HLE16 run on (100) Ca4GeS5 surface [I4], 17.7-Å-thick slab finished: ionization potential = 5.49 eV
DFT (PBEsol) run on Ba2Sc2Sb2P [I4/mmm], (100) surface, 4.9 Å film finished: theoretical band gap = 0.00 eV
DFT-LDA run on cadmium(II) bromide, Tl(Cd) in a sheet, sublattice concentration 1/12 finished: ionization potential = 6.26 eV
DD-RSH-CAM run on shortite Na2Ca2C3O9 finished: theoretical widest gap near the Fermi level = 9.580 eV, theoretical gap between filled and empty levels = 9.580 eV [measured: optical gap = 6.05 eV (powder, UV cutoff edge in diffuse reflectance)]
DFT (PBEsol) run on (11-20) vanadium aluminum carbide surface [R3m], 7.2-Å-thick slab finished: theoretical band gap = 0.00 eV [measured: bulk V2AlC (MAX phase, P63/mmc): band gap = 0 eV (a metal, no gap)]
r2SCAN meta-GGA run on NaCoNi2O6 [C2/m], F(O) (site 1 of 2), sublattice concentration 1/30 finished: substitution energy = -0.97 eV
r2SCAN meta-GGA run on Ga4N3P, (11-20)-oriented film, slab thickness of about 8 Å, surface indexed in the ordered cell finished: electron affinity = 4.24 eV
HSE12s run on (110) SrCaHgAs2 surface [Cmc2_1], 12.7-Å-thick slab finished: theoretical smallest direct gap = 1.054 eV
mBEEF run on ordered W0.75Mo0.25S1.5Se0.5 [P-6m2], V(W) (q = 0) (next to 3 S and 3 Se), periodic cell with 36 atoms finished: theoretical gap between filled and empty levels = 0.000 eV
HSE06 hybrid DFT run on TiVIn [I4mm] finished: volume = 17.7 Å³/atom
MVS run on Sc3InGa2N6 [Pm], P(N) (next to 3 Ga and 3 Sc), sublattice concentration 1/12 finished: theoretical widest gap near the Fermi level = 1.143 eV, theoretical gap between filled and empty levels = 1.143 eV
r2SCAN meta-GGA run on (100) BaMnFeAs2 surface [I-4m2], 5.9-Å-thick slab (remark: doubtful) finished: density of states within about 0.2 eV of the Fermi level = 0.398 states/eV per atom, spin polarisation near the Fermi level = 72.20 %
PET-OMat-S (machine-learned potential) run on Sr2Ag2Ge [C2/c] (remark: without LO-TO splitting) finished: highest zone-center phonon = 136 cm-1
TASK run on BaAg2SnTeS2Se [P1] finished: theoretical band gap = 1.20 eV
SevenNet-l3i5 (machine-learned potential) run on V4W3Cr [P4/mmm] finished: bulk modulus = 253 GPa
r2SCAN meta-GGA run on RuNi4Si10 [C2/m], Co substituting for Ni (site 2 of 2), 1 in 12 finished: lattice constant a = 6.598 Å, lattice constant b = 3.814 Å, lattice constant c = 15.96 Å, mean distance from the doped site to its 8 nearest neighbours = 2.310 Å, change in volume per atom = -0.533 %